Calculated properties

When Cs3P2I9 [P-3m1] is calculated with r2SCAN+rVV10, the volume is 39.9 Å³ per atom.

When pyrochlore iridate Ir2O7Y2 is calculated with DFT (r2SCAN), the volume is 11.9 Å³ per atom.

We ran r2SCAN+U on orthorhombic Ba2CoO4 [Pnma, No. 62] and found that its volume is 16.8 Å³ per atom. Experiment gives it a volume of 16.52 Å³/atom (diffraction).

We ran DFT (r2SCAN) on hcp Tm [P63/mmc] (no spin) and found that its volume is 30.3 Å³ per atom. In the lab, Tm (P63/mmc) shows a volume of 30.10 Å³/atom (diffraction).

We ran HSEsol on trigonal Ca2Sb2Sr [P-3m1, No. 164] and found that its volume is 35.4 Å³ per atom.

We ran DFT (r2SCAN) on A15 Nb3Si [Pm-3n, No. 223] and found that its volume is 16.6 Å³ per atom. Experimentally, Nb3Si (Pm-3m) has a volume of 18.79 Å³/atom (diffraction).

We ran DFT (r2SCAN) on monoclinic GaIr2Tb2 [C2/c, No. 15] and found that its volume is 20.3 Å³ per atom.

When tetragonal GeTi2Zr [P42/n, No. 86] is calculated with DFT (r2SCAN), the volume is 18.5 Å³ per atom.

When cubic CdF48Sn7Ti8 [Fm-3m, No. 225] is calculated with PBE0, the volume is 19.2 Å³ per atom.

We ran r2SCAN+rVV10 on CoHF3 [P21/c] and found that its volume is 10.0 Å³ per atom.

We ran DFT (r2SCAN) on BaCuGa [P213] and found that its volume is 25.6 Å³ per atom.

When triclinic AgBi3Ge6O18 [P1, No. 1] is calculated with DFT (r2SCAN), the volume is 15.0 Å³ per atom.

When CuHgInTe3 [Cc] is calculated with r2SCAN+rVV10, the volume is 31.3 Å³ per atom.

We ran DFT (r2SCAN) on monoclinic Hf15MoO32 [Cm, No. 8] and found that its volume is 9.9 Å³ per atom.

We ran r2SCAN+U on DyVO3 [Pnma] and found that its volume is 11.2 Å³ per atom.

We ran DFT (r2SCAN) on Mn6Fe7 [R3m] and found that its volume is 12.8 Å³ per atom.